First-principles data

A (10$\bar{1}$2) slab of P$_3$Ti$_5$ (No. 193) was studied in r²SCAN, where its surface energy equals 1.61 J m⁻².

When BaSbO3 (Fm-3m) is measured, the smallest direct gap is 2.54 eV (breathing-distorted cubic perovskite, powder, 300 K, diffuse reflectance spectroscopy). Within HSE06, BaSbO3 (Fm-3m) is found to have a calculated minimum direct energy gap of 2.70 eV.